Computed values

With LDA, we obtain for L10 VPt (+2% biaxial strain in the (001) plane) a DOS near EF (about ±0.2 eV) of 0.838 states/eV per atom and a mean Fermi velocity ⟨vF⟩ of 3.862 10⁵ m/s.

With SOGGA, we obtain for stannite-type Cu2HgSnTe4 (+2.25% biaxial strain in the (001) plane) (remark: without LO-TO splitting) a highest phonon wavenumber at q = 0 (without LO–TO splitting) of 183 cm⁻¹.

Calculations on Pd2PtSn in P4/mmm with MS-B86bl yield an atomic volume of 15.9 Å3/atom.

Calculations on indium monoselenide in Pnnm with SG4 (remark: doubtful: it relaxed to a cell whose proportions differ from the given one's by over 8%) yield an atomic volume of 24.9 Å3/atom.

Calculations on Ba2Sr2AsSbBr2 in P2/m with GGA-PBEsol yield an incompressibility of 26 GPa.

Calculations on BaBO3 in P1 with GW (G₀W₀@HSE06) yield a calculated band-gap energy of 6.34 eV.

Calculations on wurtzite magnesia in P6_3mc with r2SCANh yield a calculated band-gap energy of 5.05 eV. Experiment gives MgO (phase not stated) a band gap of 7.8 eV (bulk value, approximate).

Calculations on HgTl2PbCl4 in C2/m (-1% biaxial strain in the (100) plane) with GGA-PBEsol (remark: without LO-TO splitting) yield a highest phonon wavenumber at q = 0 (without LO–TO splitting) of 199 cm⁻¹.

With PET-OMat-S+D3(BJ) (machine-learned potential), we obtain for Ga5Al3TeSe7 in P3m1 (-1.5% biaxial strain in the (0001) plane) a lowest zone-centre optic mode frequency (negative when imaginary) of 12.45 cm⁻¹.

Calculations on NbMoN in P4/nmm with r²SCAN yield an atomic volume of 12.4 Å3/atom.

With PET-OMAD-S (machine-learned potential), we obtain for BaCd2C3N6 in C2/m an incompressibility of 75 GPa.

Calculations on V3Ta2MoC6 in P4mm with AM05 yield a calculated band-gap energy of 0.00 eV.

Calculations on Ti2GaP in R-3m with PET-MAD-S 1.6 (machine-learned potential) yield a C44 of 79.29 GPa, a Poisson's ratio (Voigt–Reuss–Hill average) of 0.331, a polycrystalline longitudinal sound velocity of 6.029 km/s, a polycrystalline transverse sound velocity of 3.033 km/s and a Debye temperature from elastic constants of 400.1 K.

With HSE06, we obtain for BaNiBr6 in R-3m a Hill shear modulus of 5.35 GPa, a Young's modulus (Voigt–Reuss–Hill average) of 13.64 GPa, a C11 of 8.66 GPa, a C12 of 4.72 GPa, a C13 of 10.46 GPa and a C33 of 56.54 GPa.

Calculations on Cd4SeSPo2 in I-4 with optB88-vdW yield a ΔHf of -0.45 eV per atom.

With N12-SX, we obtain for Hf2SnAs3 in P-4m2 (on the lattice of Hf2GeAs3) a calculated band-gap energy of 0.00 eV.

Calculations on BiCuSeO in P4/nmm (+1.5% biaxial strain in the (001) plane) with GGA-PBEsol (remark: doubtful: the gap is so narrow that the bands may be crossed or inverted) yield a calculated band-gap energy of 0.12 eV. In experiments on unstrained BiCuSeO (ZrSiCuAs type, P4/nmm), the band gap is 0.8 eV (indirect).

Calculations on beta-TaNO in P21/c (-1% biaxial strain in the (001) plane) with r2SCAN+D3(BJ)-ATM yield a calculated band-gap energy of 2.30 eV. In the lab, unstrained TaNO (P21/c) shows a band gap of 2.4 eV.

With PBEsol+SOC, we obtain for BaMn2Bi2 in I4/mmm (at 2 GPa) a DOS near EF (about ±0.2 eV) of 0.156 states/eV per atom, a maximum spin magnetic moment on a single atom of 3.813 μB and a max. abs. orbital moment on a single atom of 0.097 μB. As measured, BaMn2Bi2 (ThCr2Si2-type, I4/mmm) at ambient pressure has an ordered moment of 3.83 μB (single crystal, for Mn, 4 K, single-crystal neutron diffraction).

With GGA-PBEsol, we obtain for Ag2AlGaS4 in I-4 an incompressibility of 74 GPa.

With HSE06, we obtain for Heusler MnCo2Si in Fm-3m (+4.5% biaxial strain in the (110) plane) a magnetization M of 1.35 Bohr magnetons per atom. Experiment gives unstrained MnCo2Si (Fm-3m) a saturation moment per atom of 1.27 μB (ground state).

With r2SCAN+rVV10, we obtain for Hg3Zn5S5Se3 in P3m1 (+2.4% biaxial strain in the (0001) plane, other dimensions held) a strain-induced change in total energy of 11.11 meV atom⁻¹ and a half-trace of the in-plane stress tensor (compression negative) of 3.112 GPa.

Calculations on TaP in I41md with B1WC yield an atomic volume of 15.4 Å3/atom.

Calculations on MoTaAlC in P6_3mc with LDA yield a ΔHf of -0.39 eV per atom.

With GGA-PBEsol, we obtain for LaCu2InO4 in P-3m1 (+1.5% biaxial strain in the (0001) plane) (remark: without LO-TO splitting) a highest phonon wavenumber at q = 0 (without LO–TO splitting) of 701 cm⁻¹.

Calculations on AlSn3Cu2 in Fmm2 with r²SCAN yield a DOS near EF (about ±0.4 eV) of 0.350 states/eV per atom, a maximum zone-centre phonon frequency ω_max of the modelled cell of 178.8 cm⁻¹ and an energy of mixing ΔE_mix (reference states: Al2Cu and Sn2Cu, both in space group I4/mcm) of 66.72 meV atom⁻¹.

With HSE06, we obtain for Ta2W3CN4 in P-6m2 (on the lattice of Ta2Nb3CN4) a DOS near EF (about ±0.2 eV) of 0.278 states/eV per atom.

With LDA, we obtain for Cd4SnSe5 in I4/mmm (-2% uniaxial strain along [110]) a DOS near EF (about ±0.2 eV) of 0.188 states/eV per atom, a strain-induced change in total energy of 2.938 meV atom⁻¹ and a uniaxial normal stress (compression negative) of -2.292 GPa.

Calculations on tin sesquioxide in C2/m (+2% biaxial strain in the (001) plane) with LDA yield an atomic volume of 15.1 Å3/atom.

Calculations on LaMoNAs in P4/nmm with r²SCAN yield an atomic volume of 17.8 Å3/atom.

Calculations on Ba2RuTaO6 in Fm-3m with r²SCAN yield a magnetization M of 0.10 Bohr magnetons per atom.

With vdW-DF-cx, we obtain for ScYO4 in Cm (remark: doubtful: it includes the strain energy of another functional's geometry) a ΔHf of -3.19 eV per atom.